DFT results

Al6P3As2Sb (C2), +3.6% shear strain between [010] and [001] | GFN1-xTB (tight binding) | strain energy E$_{s}$ 3.726 meV per atom | tangential stress 1.518 GPa
AlSb (P4/mmm, No. 123) | DFT (PBE) (remark: doubtful) | near-Fermi-level density of states (DOS, window half-width ≈ 0.2 eV) 0.453 states/eV per atom
SnGe$_{7}$SSe$_{7}$ (Pm, No. 6), uniaxially strained by -0.75% along [001] | rVV10 | unit cell dimension a 4.531 Å | b 3.953 Å | length of lattice vector c 22.42 Å | crystallographic density D$_{x}$ 5.011 g/cm³ | average distance from each atom to its closest neighbor 2.605 Å | shortest Se nearest-neighbour distance 2.600 Å
HgZnSSe (P3m1), +0.8% biaxial strain in the (0001) plane | Stillinger-Weber (force field) | lowest q = 0 optical phonon frequency ν$_{opt}$ (minus sign if imaginary) 39.16 cm-1
ScYN$_{2}$ (P4/mmm, No. 123) | SevenNet-l3i5 (machine-learned potential) | G$_{Hill}$ 116.6 GPa | Hill-averaged Young's modulus 286.4 GPa | second-order elastic constant C$_{11}$ 331.8 GPa | second-order elastic constant C$_{12}$ 90.12 GPa | second-order elastic constant C$_{13}$ 101.3 GPa | second-order elastic constant C$_{33}$ 331.6 GPa
Ta$_{3}$NbGe$_{4}$ (Pmmm, No. 47) | DFT (PBEsol) | near-Fermi-level density of states (DOS, window half-width ≈ 0.2 eV) 0.637 states/eV per atom
BeZnSTe (Cm, No. 8), (001) in-plane biaxial strain of +1.6%, no out-of-plane cell relaxation | r2SCAN meta-GGA (remark: doubtful) | hole conductivity effective mass (directional harmonic mean) 0.347 m_e
Mn$_{2}$STe (P3m1, No. 156) | DFT (PBE) (remark: not the ground state) | near-Fermi-level density of states (DOS, window half-width ≈ 0.2 eV) 0.462 states/eV per atom | average band velocity magnitude at E$_{F}$ 1.535 10⁵ m/s | spin polarisation in the vicinity of the Fermi level -53.69 % | largest atomic spin magnetic moment 4.371 μ_B
SbI3 (P63), -2.4% uniaxial strain along [11-20] | r²SCAN+D3(BJ) | conduction-band effective mass 0.48 m_e
GeSi$_{4}$ (Cm, No. 8), -1% (100) biaxial strain | DFT (PBE) | unit cell dimension a 12.96 Å | b 3.872 Å | length of lattice vector c 9.478 Å | crystallographic density D$_{x}$ 2.953 g/cm³ | average distance from each atom to its closest neighbor 2.366 Å | shortest Ge nearest-neighbour distance 2.402 Å
wurtzite GaN (P63mc) | SCAN | average volume per atom 11.4 A^3/atom [experimental value: volume 11.52 Å³/atom (diffraction)]
SiRu (R$\bar{3}$m, No. 166) | DFT (PBEsol) | crystallographic density D$_{x}$ 8.307 g/cm³ | average distance from each atom to its closest neighbor 2.487 Å | unit cell dimension a 2.812 Å | length of lattice vector c 11.31 Å | average distance from the Si site to its 12 nearest neighbors 2.650 Å [experimental value: SiRu (cubic): density 8.246 g/cm³]